Calculated properties

formula & symmetry & case & experiment & functional & remark & calculated E$_{g}$ [eV] \\
\hline
Hf$_{4}$Co$_{2}$Cu & R$\bar{3}$m & uniaxial strain ε = +2.4% along [0001] & - & r²SCAN & - & 0.0 \\
Cs$_{3}$NaS$_{2}$ & P$\bar{4}$m2 & - & - & TPSS & - & 2.0 \\
CrCoPt$_{2}$ & P4/mmm & biaxial ε$_{∥}$ = +3%, (001) plane & - & HSE & - & 0.0 \\
CdGa$_{3}$ & Cmmm & uniaxial strain ε = -2% along [010] & - & BEEF-vdW & - & 0.0 \\
AlB2-type MgB$_{2}$ & P6/mmm & - & band gap 0 eV (a metal, no gap) & HSE & - & 0.0 \\
CH$_{3}$F & P2$_{1}$/c & at 2 GPa & - & HSE06+D3(BJ) & doubtful: the cells may differ in a second way, such as a distortion that only some of them made, so their differences needn't come from the stated change & 9.0 \\
CaAu$_{2}$Se$_{2}$ & P$\bar{3}$m1 & - & - & PBEsol+D3(BJ) & - & 0.0 \\
Sn$_{3}$S$_{5}$Se & P3m1 & - & - & DFT-LDA & - & 0.0 \\
β-Cr$_{2}$N & - & uniaxial strain ε = -0.8% along [0001] & unstrained Cr2N (P-31m): band gap 0 eV (metallic, no gap) & revTPSS & - & 0.0 \\
Ti$_{6}$CrSb$_{2}$ & Amm2 & uniaxial strain ε = -2% along [001] & - & WC & - & 0.0 \\
dhcp Al & - & (0001)-plane biaxial strain: +2.25%, cell clamped out of plane & unstrained Al (phase not stated): band gap 0 eV (a metal, no gap) & r²SCAN & - & 0.0 \\
Mg$_{4}$In$_{3}$Sn & P4/mmm & - & - & MS1 & - & 0.0 \\